DFT results

At the LDA level, Sc4PSb3 (Cmmm) shows a formation energy per atom of -1.13 eV per atom. At the r²SCAN+D3(BJ) level, phosphorus(V) fluoride (P63/mmc) (at 0.5 GPa) (remark: without LO-TO splitting) shows a maximum zone-center phonon frequency (no LO-TO splitting) of 1004 1/cm. At the HSE level, Sn2GeSi6C (Cm) shows a formation energy per atom of 0.32 eV per atom. At the HSE level, Li2SnGeSe2S2 (Fmm2) shows a calculated direct band gap of 2.146 eV. At the LAK level, fluorite-type platinum dialuminide (Fm-3m) (ε = -3.6% along [001], all other strain components zero) shows a near-Fermi-level density of states (DOS, window half-width ≈ 0.2 eV) of 0.369 states/eV per atom, a Fermi velocity averaged over the Fermi surface of 10.38 10⁵ m/s, a strain energy per atom of 13.70 meV atom⁻¹ and a uniaxial tensile stress (negative in compression) of -7.261 GPa. At the GGA-PBEsol level, HfZr3H8 (I4/mmm) shows a near-Fermi-level density of states (DOS, window half-width ≈ 0.4 eV) of 0.213 states/eV per atom, a Γ-point frequency of the computational cell's topmost phonon branch of 1349 1/cm and an excess enthalpy over a mechanical mixture of I4/mmm ZrH2 and I4/mmm HfH2 of -1.609 meV atom⁻¹. According to HLE17, GePtS2Se2 (Imm2) has a calculated band gap of 0.72 eV. At the GGA-PBEsol level, InAlPSb (Pmm2) (at 0.5 GPa) shows a volume per atom of 26.8 Å³/atom. At the SCAN+rVV10 level, cadmium(II) sulfide (R3m) shows a calculated direct band gap of 1.526 eV. As measured, CdS (wurtzite, P63mc) has a band gap of 2.5 eV. According to SevenNet-0 (machine-learned potential), TiNiCuSi2 (I-4m2) (remark: without LO-TO splitting) has a maximum zone-center phonon frequency (no LO-TO splitting) of 549 1/cm. At the GGA-PBEsol level, Mn2VAl3 (P4/mmm) shows a lowest optical phonon frequency at Γ (imaginary shown as negative) of 140.0 1/cm. According to r²SCAN, ZrWN2 (P-6) has a unit-cell parameter a of 5.266 Å, a unit-cell parameter c of 5.855 Å, a density of 10.74 g/cc and an average nearest-neighbour interatomic distance of 2.097 Å. According to GGA-PBEsol, BaSrAl4O8 (P1) has an electron effective mass m* of 0.42 m_e. At the LDA level, tantalum monoarsenide (I41md) (+3% shear, axes [001] and [110]) (remark: without LO-TO splitting) shows a maximum zone-center phonon frequency (no LO-TO splitting) of 266 1/cm. Experiment gives unstrained TaAs (non-centrosymmetric body-centred tetragonal, I41md) a highest zone-centre phonon of 260.9 cm⁻¹ (single crystal, 300 K, polarized Raman scattering). At the r²SCAN+D3(BJ)-ATM level, RbP3 (I4/mcm) shows a Γ-point frequency of the computational cell's topmost phonon branch of 824.2 1/cm. According to r²SCAN, thallium(I) hexafluoroantimonate (R-3) has a hole effective mass m_h* harmonically averaged over directions of 3.604 m_e.